Formula, Symmetry, System, Functional, Unit cell dimension a [Å], Length of lattice vector b [Å], c [Å], Density [g/cm3], Mean nearest-neighbour distance [Å], Shortest Fe nearest-neighbour distance [Å], observed
triiron carbide (Fe3C), No. 62, (100) plane strained biaxially by +1.5%, PBEsol, 4.897, 6.761, 4.458, 8.080, 1.954, 1.943, "Fe3C (Pnma): a = 5.084, b = 6.738, c = 4.514 Å (60 K, diffraction, on the paper's own axes); unstrained Fe3C (Pnma): density 7694 kg/m³ (298 K)"